Crystal & Symmetry & Method & Result & lab value \\
\hline
TiGeO4 & P2/c, monoclinic & HSE06 & theoretical least direct gap 4.25 eV; theoretical band gap with spin-orbit coupling 3.94 eV & - \\
K4Li4Mo3Se7 & Fm-3m, cubic & HSE06 & theoretical least direct gap 1.61 eV; theoretical band gap with spin-orbit coupling 1.39 eV & - \\
zinc-blende BeS & F-43m & HSE06+D3 & theoretical least direct gap 6.85 eV; density 2.47 g/cm³; energy above competing phases -1215 meV/atom & density 2.36 g/cm³ (cubic, 298 K) \\
ZnF2 & I-42d & HSE06 & theoretical least direct gap 6.65 eV; density 2.25 g/cm³; energy above competing phases 103 meV/atom & ZnF2 (P42/mnm): band gap 7.0 eV; ZnF2 (tetragonal, P42/mnm): density 4.9 g/cm³ \\
ZnGeMoO6 & Pbcn & HSE06 & theoretical least direct gap 3.53 eV; theoretical band gap with spin-orbit coupling 3.37 eV; density 5.92 g/cm³; energy above competing phases 125 meV/atom & - \\
Sr3LuHfO5N & Cc, monoclinic & HSE06 & theoretical least direct gap 3.96 eV; theoretical band gap with spin-orbit coupling 3.91 eV & - \\
Cu2HgO4 & P-1, triclinic & HSE06 & theoretical least direct gap 2.00 eV & - \\
Ba2CaSnTe4 & Cm, monoclinic & HSE06 & theoretical least direct gap 1.43 eV; theoretical band gap with spin-orbit coupling 1.36 eV; density 4.98 g/cm³; energy above competing phases 32 meV/atom & - \\
LiInO2 & I41/amd, tetragonal & HSE06 & theoretical least direct gap 4.10 eV; theoretical band gap with spin-orbit coupling 3.39 eV & optical gap 4.0 eV (from a Tauc plot, at an unstated temperature, by diffuse reflectance, on a powder) \\
Rb5Gd2Sc3O10 & Cmcm & HSE06 & theoretical least direct gap 5.11 eV; theoretical band gap with spin-orbit coupling 5.05 eV & - \\
BiCuCl4 & I41/a, tetragonal & HSE06 & theoretical least direct gap 2.80 eV; theoretical band gap with spin-orbit coupling 1.76 eV & - \\
SrAg2O2 & P41212, tetragonal & HSE06 & theoretical least direct gap 2.59 eV; theoretical band gap with spin-orbit coupling 2.55 eV & - \\
Ca4Cd5O8(OH)F & P-3m1, trigonal & HSE06+D3 & theoretical least direct gap 2.22 eV; theoretical band gap with spin-orbit coupling 2.21 eV; density 5.88 g/cm³; energy above competing phases 27 meV/atom & - \\
YAlB2O6 & C2/c, monoclinic & HSE06 & theoretical least direct gap 7.83 eV & - \\
LiMgOF & P4/nmm, tetragonal & HSE06 & theoretical least direct gap 7.15 eV & - \\
galena (PbS) & Fm-3m & HSE06 & theoretical least direct gap 0.83 eV; theoretical band gap with spin-orbit coupling 0.33 eV & smallest direct gap 0.41 eV (rocksalt, 300 K), band gap 0.42 eV (NaCl type) \\
CuHg2AlTe4 & Pmn21, orthorhombic & HSE06 & theoretical least direct gap 1.01 eV; theoretical band gap with spin-orbit coupling 0.77 eV & - \\
Sn2Ge7Si2 & P42/ncm, tetragonal & HSEsol & theoretical least direct gap 1.06 eV; density 5.04 g/cm³; energy above competing phases 46 meV/atom & - \\
wurtzite AgBr & - & HSE06 & theoretical least direct gap 2.42 eV; theoretical band gap with spin-orbit coupling 2.34 eV & AgBr (Fm-3m): band gap 2.5 eV (powder, UV-vis diffuse reflectance); AgBr (phase not stated): smallest direct gap 4.44 eV (4.2 K, exciton peak plus binding energy, optical absorption) \\
Ac4SbSi2O8F & P21/m, monoclinic & r2SCAN & theoretical least direct gap 2.49 eV; theoretical band gap with spin-orbit coupling 2.40 eV & - \\
orthorhombic NaTaO3 & Pnma & HSE06 & theoretical least direct gap 4.17 eV; theoretical band gap with spin-orbit coupling 4.06 eV; density 7.12 g/cm³; energy above competing phases -51 meV/atom & band gap 4.0 eV (perovskite, approximate), band gap 4.0 eV (orthorhombic perovskite), density 7.127 g/cm³ (single crystal) \\
CaGa4O7 & C2/c, monoclinic & HSE06 & theoretical least direct gap 4.48 eV & - \\
Li2TaNbO6 & R3 & HSE06 & theoretical least direct gap 5.16 eV & - \\
Sr7V4O17 & R-3m & HSE06 & theoretical least direct gap 5.00 eV; theoretical band gap with spin-orbit coupling 4.96 eV & - \\